Benchmark for Na2B8O13 (P21/c)

Volume. Calculations give 10.74 Å³/atom with GGA-PBEsol, 10.39 Å³/atom with r²SCANh, 11.25 Å³/atom with GGA-PBE, 10.35 Å³/atom with vdW-DF3-opt2, 10.88 Å³/atom with PBE0, 10.42 Å³/atom with r²SCAN, 11.48 Å³/atom with MACE-MPA-0 (a learned potential that was trained on PBE), at its own relaxed structure and not DFT's, 10.3 Å³/atom with HSE06+D3, 10.45 Å³/atom with PET-MAD (a learned potential that was trained on r²SCAN), at its own relaxed structure and not DFT's, 11.28 Å³/atom with PET-OMat (a learned potential that was trained on PBE), at its own relaxed structure and not DFT's, 10.46 Å³/atom with rev-vdW-DF2, 10.55 Å³/atom with vdW-DF-cx, 10.86 Å³/atom with HSE and 9.92 Å³/atom with DFT-LDA. Measurements give 10.60 Å³/atom (diffraction), 10.47 Å³/atom (diffraction) and 10.70 Å³/atom (diffraction).

Formation energy. Calculations give -2.608 eV/atom with vdW-DF2, -2.402 eV/atom with GGA-PBE, -2.582 eV/atom with optB88-vdW, -2.505 eV/atom with HSE, -2.506 eV/atom with optB86b-vdW, -2.551 eV/atom with PET-OMATPES (a learned potential that was trained on r²SCAN), at its own relaxed structure and not DFT's, -2.676 eV/atom with DFT-LDA, -2.502 eV/atom with PBE0, -2.634 eV/atom with B3LYP, -2.567 eV/atom with r²SCAN, -2.453 eV/atom with GGA-PBEsol, -2.456 eV/atom with vdW-DF-cx, -2.396 eV/atom with BEEF-vdW, with its ensemble's spread and -2.418 eV/atom with PBE+D3. Measurements give -5902.8 kJ/mol, or -2.6599 eV/atom (formation enthalpy, 298 K) and -1413.2 kcal/mol, or -2.6645 eV/atom (formation enthalpy, 298 K).